| Crystal | Space group | System | Method | Remark | Result | observed |
|---|---|---|---|---|---|---|
| W2Ru3Ni | Cm | (100) plane strained biaxially by +2.4%, remaining dimensions unchanged | DFT-PBEsol | - | DOS near EF (about ±0.2 eV) 1.117 states/eV per atom; E(ε) − E(0) 31.08 meV/atom; mean in-plane normal stress in the tension-positive convention 14.07 GPa | - |
| LuAu2 | P6/mmm | - | vdW-DF-cx | without LO-TO splitting | highest Γ-point phonon frequency 166 1/cm | - |
| CdCr2VO6 | R3 | +1% [11-20] uniaxial strain | DFT-PBEsol | - | total magnetic moment per atom 0.70 Bohr magnetons per atom | - |
| Sn4Pb2STe5 | P3m1 | - | MACE-MPA-0 (machine-learned potential) | - | ΔHf -0.36 eV/atom | - |
| C10H8Br2Fe | P21 | under 2 GPa | rVV10 | - | calculated band-gap energy 2.58 eV | - |
| Pb2SnSiP4 | I-4 | - | DFT-r2SCAN | - | average volume per atom 25.0 Å³/atom | - |
| SrPbZn2O2S2 | P3m1 | +2.4% uniaxial strain along [11-20] | DD-r²SCANH | - | calculated minimum direct band gap 3.738 eV; median photon energy hν for optical transitions 7.476 eV | - |
| KLaSn2O6 | I-42m | (001) biaxial strain, ε = +2% | DFT-PBEsol | - | average electron effective mass 0.32 m_0 | - |
| Co2AgSi4 | R-3m | - | OFR2 | - | DOS near EF (about ±0.2 eV) 0.384 states/eV per atom | - |
| A15 Ti3Ir | Pm-3n | +1% [001] uniaxial strain | OFR2 | - | DOS near EF (about ±0.2 eV) 1.335 states/eV per atom | - |
| Sr4Bi2Se | I4/mmm | - | MACE-MPA-0 (machine-learned potential) | - | elastic stiffness coefficient c44 1.77 GPa; Poisson's ratio (Voigt–Reuss–Hill average) 0.348 | - |
| paramontroseite vanadium dioxide | - | under uniaxial strain of +2% in the [001] direction, other dimensions fixed | DFT-r2SCAN | - | mean nearest-neighbour distance 1.851 Å; minimum distance from O to its nearest neighbors 1.844 Å; longest O–X distance (X = first-shell neighbor) 2.090 Å | - |
| Sr2FeWO6 | Fm-3m | no spin | DFT-PBEsol | doubtful | E − EFM (reference started ferromagnetic) -253.5 meV per Fe atom | - |
| MnAu | Pm-3m | - | r²SCAN+rVV10 | doubtful: the cell's symmetry or starting geometry may have kept it from a lower structure | DOS near EF (about ±0.4 eV) 0.425 states/eV per atom; largest on-site spin moment 4.285 μB; μ_orb of the most magnetic element -0.016 μB | MnAu (CsCl type, tetragonally distorted at room temperature, P4/mmm): ordered moment = 4.6 μB (for Mn, extrapolated to 0 K) |
| Mo4Pt5Pd | P4/mmm | - | DFT-HSE06 | - | average volume per atom 14.9 Å³/atom | - |
| Ba2Ag2ZnO2Te2 | I4/mmm | using the Ba2Ag2ZnO2Se2 cell parameters | DFT-HSE06 | - | mean nearest-neighbour distance 2.551 Å; average distance from the Te site to its 4 nearest neighbors 2.804 Å | - |
| YHf2Al4 | I4/mmm | - | DFT-PBEsol | - | average volume per atom 19.8 Å³/atom | - |
| InGaAlSb3 | P1 | ordered P1 structure | DFT-HSE06 | doubtful: the cells may differ in a second way, such as a distortion that only some of them made, so their differences needn't come from the stated change | DOS near EF (about ±0.4 eV) 0.344 states/eV per atom | - |
| V2Pb | I4/mmm | - | DFT-PBEsol | without LO-TO splitting | highest Γ-point phonon frequency 258 1/cm | - |
| dichromium nitride | I41/amd | - | DFT-HSE06 | - | calculated band-gap energy 0.00 eV | Cr2N (P-31m): band gap = 0 eV (metallic, no gap) |
| Ba2BiTaO6 | R-3 | under 4 GPa | DFT-r2SCAN | - | calculated minimum direct band gap 2.844 eV | Ba2BiTaO6 (R-3): band gap = 3.2 eV (film, 40 nm, optical absorption) |
| KInBiH | P3m1 | - | TASK | - | direction-averaged hole mass mh (harmonic mean) 0.133 m_0 | - |
| MoNbAs3 | C2/m | - | DFT-PBEsol | - | DOS near EF (about ±0.2 eV) 0.483 states/eV per atom; Voigt–Reuss–Hill shear modulus 64.47 GPa; VRH-averaged elastic modulus E 162.4 GPa; Poisson's ratio (Voigt–Reuss–Hill average) 0.259; longitudinal wave speed cL in a polycrystal 5.065 km s⁻¹; transverse elastic wave velocity in the polycrystal 2.887 km s⁻¹ | - |
| Al4InGaN2 | P-6m2 | - | DFT-HSE06 | without LO-TO splitting | highest Γ-point phonon frequency 500 1/cm | - |
| NaFeH3 | P63/mmc | 90-degree spiral spin configuration | DFT-PBEsol | doubtful | energy relative to the FM-initialized state 80.23 meV per Fe atom | - |
| Mg2InAl2 | P2/m | - | PET-MAD-S 1.6 (machine-learned potential) | - | ΔHf -0.01 eV/atom | - |
| Ti4Pd3Au | Pm | - | r²SCAN+D3(BJ)-ATM | - | DOS near EF (about ±0.2 eV) 0.834 states/eV per atom; DOS spin polarization near EF 33.41 %; largest on-site spin moment 0.888 μB | - |
| SrOsF6 | R-3 | - | r²SCAN-L | doubtful: it includes the strain energy of another functional's geometry | ΔHf -2.63 eV/atom | - |
| Al6SbAs5 | R3 | - | MACE-MPA-0 (machine-learned potential) | - | minimum optical phonon frequency ω_min at the Γ point (imaginary modes negative) 78.62 1/cm | - |
| Y2In2Ge2N | I4/mmm | - | DFT-r2SCAN | - | ΔHf -0.48 eV/atom | - |
| TlMgBiI6 | P312 | - | DFT-r2SCAN | - | average electron effective mass 1.17 m_0 | - |
| BaCdAsF | P4/nmm | +1.5% [001] uniaxial strain | DFT-PBEsol | - | mean ε_trans -0.390 % | - |